1. Ag2GeS3 in Cmc21: DD-r²SCANH with spin-orbit coupling theoretical Eg 1.79 eV; vs experiment: band gap 1.98 eV (optical absorption edge)